According to HISS, BaSrZr₂O₆ [Imm2] has a computed band gap of 5.9 eV.
At the MACE-MPA-0 (machine-learned potential) level, Lu₂Mn₃NiGe₄ [C222] (remark: without LO-TO splitting) shows a highest zone-center phonon frequency of 255 cm⁻¹.
At the HSE06 level, gadolinium vanadate [P4/nbm] (uniaxial strain ε = -3% along [110]) shows a volume of 12 Å³ per atom. Measurements on unstrained GdVO4 (I41/amd) find a volume of 13.86 Å³/atom (293 K, diffraction).
According to rVV10, Sc2CrN3 [I4/mmm] (on the lattice of Sc2TiN3) has a density of states within about 0.2 eV of the Fermi level of 0.243 states/eV per atom, a spin polarisation near the Fermi level of 64.92 % and a largest spin moment on one atom of 2.555 μB.
According to HSE06, GaAl₂PAs₂ [P3m1] (pressurized to 2 GPa) has a computed smallest direct gap of 2.479 eV.
According to MACE-MPA-0 (machine-learned potential), ZnIn₂S₂Te₂ [P1] has a shear modulus (Hill average) of 16.01 GPa, a Young's modulus (Hill average) of 40.88 GPa, a highest zone-centre vibration of the computed cell of 285.5 cm⁻¹, a Poisson's ratio (Hill average) of 0.276, a longitudinal speed of sound in a polycrystal of 3.283 km/s and a transverse speed of sound in a polycrystal of 1.825 km/s.
According to LDA, HfAuZn₂ [F4̄3m] has a formation energy of -0.3 eV per atom.
According to HSE06+D3, Hf2SnS6 [P-3m1] (at 1.5 GPa) has a computed smallest direct gap of 2.532 eV.
At the PBEsol level, FePd [I41/amd] (-0.5% biaxial strain in the (001) plane) shows a density of states within about 0.2 eV of the Fermi level of 1.017 states/eV per atom, a mean Fermi velocity of 2.857 10⁵ m/s, a spin polarisation near the Fermi level of -73.06 %, a largest spin moment on one atom of 2.946 μB, an energy relative to the unstrained cell of 0.495 meV/atom and a mean in-plane stress, positive in tension of -1.262 GPa. Measurements on unstrained FePd (CuAu (L1_0) type, ordered, P4/mmm) find an ordered moment of 2.9 μB (for Fe, extrapolated to 0 K, neutron diffraction and magnetization).
According to TASK, MgCu₂SnTe₄ [I4̄] has a mean electron effective mass of 0.24 electron masses.
According to HSE06, CoCu₂Sn₂ [P6̄m2] has a formation energy of 0.0 eV per atom.
At the PBEsol level, Ca₂CdTe₃ [P3̄m1] shows a static dielectric constant of 19.
According to PET-OMat-S (machine-learned potential), La₂AsTe [R3̄m] (-0.5% (112̄0) biaxial strain) has an energy relative to the unstrained cell of 0.530 meV/atom and a mean in-plane stress, positive in tension of -0.540 GPa.
According to HSE06, K₂TeBr₄ [I4/mmm] has a computed smallest direct gap of 2.722 eV.
According to PET-OMAD-S (machine-learned potential), silicon [Ia3̄] (pressurized to 2 GPa) has a longitudinal speed of sound in a polycrystal of 7.139 km/s, a transverse speed of sound in a polycrystal of 3.403 km/s and an elastic Debye temperature of 438.4 K. In the lab, Si (Fd-3m) at ambient pressure shows a longitudinal speed of sound of 8429 m/s, or 8.429 km/s and a transverse speed of sound of 5.39 km/s (single crystal). In the lab, Si (Ia-3) at ambient pressure shows a Debye temperature of 517 K (polycrystal, calorimetric, low-temperature heat capacity).
According to r2SCAN, ZrWS₂Te₂ [P3m1] (remark: doubtful: it includes the strain energy of another functional's geometry) has a formation energy of -0.8 eV per atom.
At the HSE06 level, KAgH₂ [C2/m] shows a lowest optical phonon at the zone centre (negative if imaginary) of 29.39 cm⁻¹.
According to LDA, Hf₂Ir₂BiSb [P4̄m2] has a lowest optical phonon at the zone centre (negative if imaginary) of 93.06 cm⁻¹.
At the HSEsol level, Fe2RuAl3 [P4/mmm] (remark: doubtful: it relaxed to a cell whose proportions differ from the given one's by over 8%) shows a volume of 13 Å³ per atom.
According to PBEsol, MoSiC₂ [R3m] has an elastic Debye temperature of 635.0 K.
At the PET-OMat-S (machine-learned potential) level, Mn₅Hg₃S₈ [P3m1] (remark: not the ground state) shows a lowest optical phonon at the zone centre (negative if imaginary) of 16.75 cm⁻¹.
At the PET-OMAD-S+D3(BJ) (machine-learned potential) level, Zr₃SeS₅ [R3] shows a volume of 21 Å³ per atom.
According to r²SCAN+D3(BJ), HfZrTi2S8 [P3m1] (-2% uniaxial strain along [11-20]) has a volume of 21 Å³ per atom.
At the r2SCAN level, cubic rubidium magnesium chloride (+0.5% (110) biaxial strain) shows a volume of 25 Å³ per atom. Measurements on unstrained RbMgCl3 (P63/mmc) find a volume of 25.54 Å³/atom (diffraction).
At the r2SCAN level, Li₂TlPO₄ [I4̄2m] (uniaxial strain ε = -1.5% along [100]) shows a volume of 12 Å³ per atom.
At the PBEsol level, Sr3CaSb8 [Cm] shows a transverse speed of sound in a polycrystal of 1.853 km/s and an elastic Debye temperature of 198.3 K.
According to r²SCAN+rVV10, 1T-palladium diselenide [P3̄m1] has a density of states within about 0.2 eV of the Fermi level of 0.376 states/eV per atom and a mean Fermi velocity of 5.394 10⁵ m/s.
At the PBEsol level, Hf₂SnSb₃ [P4̄m2] shows a lowest optical phonon at the zone centre (negative if imaginary) of 67.04 cm⁻¹, a resistivity from phonons at 300 K (in the basal plane) of 23.72 μΩ cm, a resistivity from phonons at 300 K (along c) of 81.48 μΩ cm, an electron-phonon coupling constant λ of 0.363 and an electrons' mean free path at 300 K of 8.053 nm.
According to PBEsol, zinc-blende aluminum arsenide (uniaxial strain ε = +1.5% along [110]) has a lowest optical phonon at the zone centre (negative if imaginary) of 348.4 cm⁻¹, a mean electronic relative permittivity of 9.572 and a long-wavelength refractive index (mean over directions) of 3.094. Experiment gives unstrained AlAs (sphalerite, F-43m) an electronic permittivity of 8.16 (extrapolated to high frequency). Experiment gives unstrained AlAs (zincblende, F-43m) a refractive index of 3.178 (298 K, at band-gap photon energy).
According to r2SCAN, RbCsK₃F₅ [Cm] has a density of 3.384 g/cm³, a mean distance to the nearest neighbour of 2.675 Å, a lattice constant a of 12.91 Å, a lattice constant b of 3.910 Å, a lattice constant c of 9.623 Å and a β of the conventional cell of 119.5 °.
According to LAK, β-NiMn (uniaxial strain ε = +3% along [001]) has a density of states within about 0.2 eV of the Fermi level of 0.404 states/eV per atom, a mean Fermi velocity of 4.821 10⁵ m/s, a spin polarisation near the Fermi level of -24.39 %, a largest spin moment on one atom of 3.922 μB, an energy relative to the unstrained cell of 5.031 meV/atom and a uniaxial stress, positive in tension of 3.575 GPa.
According to N12, CdAc₂O₄ [I4/mmm] has a volume of 17 Å³ per atom.